First-principles data

formula  symmetry  experimental value  functional  formation energy per atom [eV per atom]
Ti2N  Pbcn  Ti2N (P42/mnm): formation enthalpy = -1.373 eV/atom (handbook value quoted as experimental)  DFT (PBEsol)  -1.41
ScSbO4  I-4m2  -  r2SCAN meta-GGA  -2.51
Be12BC5  P-3m1  -  r2SCAN meta-GGA  -0.21
LaTe2S  Cmcm  -  r2SCAN+rVV10  -1.32
CoFe3IrS13  P21  -  r2SCAN meta-GGA  -0.40
Ti6CuCd  Pm-3  -  r2SCAN meta-GGA  0.00
Ag3PbGe2Si2P6  Fmm2  -  r2SCAN meta-GGA  -0.12
Ta4MoReN4  Cmmm  -  r2SCAN meta-GGA  -1.03
Cu3GaAl2O6  P-3m1  -  r2SCAN meta-GGA  -2.02
VSi(BO3)2  R-3  -  r2SCAN+U  -2.67
La6Al6Sn36Sb11  P-3m1  -  r2SCAN meta-GGA  -0.33
Mn2Si3  P-4c2  -  r2SCAN meta-GGA  -0.12
CsInBiSb3  Pnma  -  r2SCAN+rVV10  -0.30
CdSb2I2  R-3m  -  vdW-DF-cx  -0.28
Li6Mg2Ta5Sb5O30  P1  -  r2SCAN meta-GGA  -2.41
CsRb3Hf4Ge3O16  P1  -  r2SCANh  -2.75
Nb3TeI2Br2Cl3  Cm  -  r2SCAN+rVV10  -1.12
ScAg2In  Fm-3m  -  r2SCAN meta-GGA  -0.34
HgIn2Se2  P-6m2  -  r2SCAN meta-GGA  -0.51
Ir2MnSn  Fm-3m  -  r2SCAN meta-GGA  -0.31
Li4In7AlGe4Sb4  R3m  -  r2SCAN+rVV10  -0.26
YSiI  P-3m1  -  r2SCAN meta-GGA  -1.16
ScCrBC  P63mc  -  r2SCAN meta-GGA  -0.46
ScCu3Ga2  P-3m1  -  r2SCAN meta-GGA  -0.30
Nb2ON2F  I4/mmm  -  r2SCAN meta-GGA  -2.02
SF4  Fdd2  -  HSE06+D3  -1.70
Rb3Ba2W2O8(AsO4)  P-1  -  r2SCAN0  -2.43
HgZn3Se4  I-42m  -  r2SCAN meta-GGA  -0.69
rock-salt ScN  Fm-3m  formation enthalpy = -75 kcal/mol, or -1.63 eV/atom (298 K)  r2SCANh  -2.21
SnBiSbTe  R3m  -  r2SCAN+rVV10  -0.16
Sc3N2S  P63/mmc  -  r2SCAN meta-GGA  -2.14
Na2MgNbS2F3  P-6m2  -  r2SCAN meta-GGA  -2.52